Calculated properties

Co2Ge3O8 (space group Pmn21); r2SCAN, with HSE06's ε∞; low-frequency dielectric constant: 10.4
RbLuZnSe3 (space group Cmcm); r2SCAN+rVV10; Fröhlich polaron coupling constant α_h of valence-band holes: 2.16; Fröhlich polaron binding energy for holes: 47.8 meV; Fröhlich polaron mass for holes: 0.969 m_0; mean LO-phonon energy E_LO: 22 meV; static dielectric constant ε_0 in the Fröhlich polaron model: 10.6
NbW₄ (space group #12); r2SCAN; second-largest principal plasma energy ħω_p as a fraction of the largest: 1; solar absorptivity of a planar surface: 36 %; visible light transmission (VLT) at 10 nm film thickness: 20 %; plasmonic figure of merit −ε′/ε″ at 350 nm: 0.00; optical reflectance for 350 nm light: 49 %; absolute reflectance anisotropy between polarizations at 350 nm: 0 points
NbNi₅Cu₂ (space group #139); isotropic Eliashberg theory in r2SCAN; isotropic Eliashberg T_c (r2SCAN, SOC-corrected where applicable): 0.0 K
GaV₃O₉ (space group #12); r2SCAN+U; incompressibility: 101 GPa
chalcopyrite copper gallium disulfide (space group #122); HSE06; magnetic moment per atom: 0.00 μ_B/atom
LiCaBi (space group #62); r2SCAN; computed electronic band gap: 0.93 eV
SrCaSi (space group #62); r2SCAN+U; computed electronic band gap: 0.69 eV
chalcopyrite silver aluminium telluride, temperature: 600, bands: hse06, carriers: electrons, doping: 19; r2SCAN's bands fitted to HSE06's (with spin-orbit coupling); SOC-included HSE06 gap of the input bands: 1.91 eV
Zn₃BeS₄ (space group #121), temperature: 300, grain: 20; r2SCAN; κ_L,c(300 K) from DFT (r2SCAN) + phonon BTE: 19.66 W/mK
Ga₄GeSb₂Se (space group #82), temperature: 300; r2SCAN; κ_L,c(300 K) from DFT (r2SCAN) + phonon BTE: 8.91 W/mK
MgNb₄O₁₀ (space group #1); r2SCAN; lattice thermal conductivity along the most conductive direction at room temperature (BTE, r2SCAN): 7.38 W/mK
Ra₃ZnO₄ (space group #167), (011̄5)-oriented surface; r2SCAN (remark: perhaps lowered by a distortion); surface energy: 0.66 J/m2
Ga₃Te₄ (space group #215); r2SCAN+rVV10; absolute reflectance anisotropy between polarizations at 633 nm: 0 points; average interband ε_2 from 800 to 2500 nm: 2.9; mean absorption cross section per unit volume of a small sphere in water at wavelengths from 700 to 1350 nm: 13.0 μm² per μm³; mean absorption cross section per unit volume of a small sphere in water at wavelengths from 400 to 700 nm: 6.7 μm² per μm³
chalcopyrite copper aluminum telluride; an independent-particle absorption spectrum (r2SCAN+rVV10, shifted to HSE06's gap); computed absorption onset offset E_onset − E_g: 0.10 eV; Δn at 589 nm: 0.002; n(589 nm): 3.18; vs observed: refractive index 3.3 (chalcopyrite)
SnGeO4 (space group Cmmm); HSE06; cell volume per atom: 10.6 Å3/atom
Bi3ScSe6 (space group R-3); HSE06; computed minimum direct energy gap: 1.79 eV; computed E_gap with SO coupling: 1.25 eV
wurtzite AlN (space group P63mc); an optimally tuned hybrid; computed electronic band gap: 6.50 eV; vs observed: band gap 6.2 eV (wurtzite, 298 K)
arsenopyrite iron sulfarsenide, (100)-oriented surface, nonmagnetic calculation; r2SCAN+rVV10; E_vac − E_VBM: 5.17 eV
B2 MgTl; r2SCAN; formation energy: -0.03 eV atom⁻¹; vs observed: formation enthalpy -12 kcal/mol (298 K)
ZrW₂O₈ (zirconium tungstate) (space group #15); HSE06; computed minimum direct energy gap: 5.05 eV; computed E_gap with SO coupling: 4.99 eV; vs observed: ZrW2O8 (P213): band gap 4.0 eV
brownmillerite-type dicalcium aluminate, (110)-oriented surface; r2SCAN+rVV10; surface energy: 1.72 J/m2
ordered ZrSn₁.₅Si₀.₅ (space group #51); the Boltzmann equation for a metal (on r2SCAN's electron-phonon coupling, with PBEsol's spin-orbit correction); conduction-electron mean free path at room temperature calculated with r2SCAN plus any correction for spin-orbit interaction: 10.6 nm; phonon-limited electrical resistivity at room temperature (r2SCAN, including any spin-orbit correction): 32.50 μΩ·cm; ρ(300 K) for 8 nm × 8 nm wire (r2SCAN, SOC-corrected where applicable): 46.2 μΩ·cm; Drude momentum relaxation time of electrons at room temperature in r2SCAN, with any spin-orbit coupling correction included: 17.2 fs; ρ_max/ρ_min over crystal directions: 4.58; e-ph-limited resistivity at room temperature, minimised over current direction: 22.79 μΩ·cm
MgTeO4 (space group P21/c), temperature: 300; r2SCAN; lattice thermal conductivity along the most conductive direction at room temperature (BTE, r2SCAN): 25.26 W/mK; isotope-pure κ_ph at room temperature, averaged over directions (BTE, r2SCAN): 19.21 W/mK; four-phonon contribution to the total scattering rate of heat-carrying phonons at room temperature (BTE, r2SCAN): 3.3 %; cutoff MFP giving half of the total lattice thermal conductivity at room temperature by the BTE with the r2SCAN meta-GGA: 52.1 nm; aa component of the lattice thermal conductivity tensor at room temperature (BTE with r2SCAN force constants): 19.40 W/mK; phonon thermal conductivity along b at room temperature from r²SCAN Boltzmann transport calculations: 17.60 W/mK
LaTeCl (space group Pnma); optB86b-vdW; cell volume per atom: 28.0 Å3/atom
PdZn3 (space group I4/mmm); r2SCAN; formation energy: -0.38 eV atom⁻¹
Cr₂Ta₂O₁₁ (space group #166); r2SCAN+U+rVV10, harmonic; lowest ω_opt(Γ) (r2SCAN+U, < 0 if imaginary): -29 1/cm; max. phonon frequency at q = 0 (r2SCAN+U, without NAC): 1091 1/cm; r2SCAN+U frequency of the lowest cell-doubling zone-boundary phonon (imaginary modes listed as negative): -55 1/cm; largest imaginary phonon frequency (r2SCAN+U, reported as negative, 0 if none): -55 1/cm; phonon ω_max (r2SCAN+U): 1102 1/cm
Tl₅Cd₂Te₅ (space group #12); r2SCAN+rVV10; net transport spin polarization along the majority-spin direction: 0.00 %; v_F (rms): 5.31 10⁵ m/s; lowest intraband plasma frequency over all polarization directions: 2.04 eV; ρλ product: 56.9 10⁻¹⁶ Ω m²; ρλ figure of merit along the optimum axis: 47.1 10⁻¹⁶ Ω m²; resistivity–mean free path product along the least favorable axis: 65.4 10⁻¹⁶ Ω m²
Ba₂TiOF₆ (space group #9), (010)-oriented surface; r2SCAN+U+rVV10; surface energy: 0.53 J/m2
ZrSeS (space group #156); r2SCAN+rVV10; binding energy of the indirect exciton with lattice screening: 0.0108 eV; lowest exciton binding energy including phonon screening: 0.0108 eV; radius of the lowest-energy exciton including ionic screening: 25.1 Å; relative lowering of the binding energy E_b of the lowest-lying exciton, direct or indirect, by lattice polarization: 78 %; 90th-percentile phonon energy weighted by contribution to ionic screening: 40 meV
Zn2AlO2N (space group Cmc21); Boltzmann equation in r2SCAN; fractional contribution of intermode tunnelling to κ_ph at room temperature from the phonon Boltzmann equation in r2SCAN: 0.74 %; κ_L,max/κ_L,min at room temperature (r2SCAN, BTE): 1.13; minimum over directions of the r2SCAN lattice thermal conductivity (LTC) at room temperature: 23.6 W/mK; ⟨Γ/ω⟩ (phonon BTE, r2SCAN, 300 K): 1.00 %; κ_l,avg (300 K, phonon BTE, r2SCAN): 25.53 W/mK
ordered Cd₀.₅Zn₀.₅GeAs₂ (space group #82), bands: hse06, direction: fastest, kelvin: 300, field: 100, length: 50, height: 0.2; ensemble Monte Carlo (on r2SCAN's valleys corrected by HSE06, with an input set by hand) (remark: with an input chosen by hand); electron ⟨v⟩ over the first 50 nm travelled at F = 100 kV/cm: 4.53 10⁷ cm/s; μ_e along the field (Monte Carlo): 24000 cm²/Vs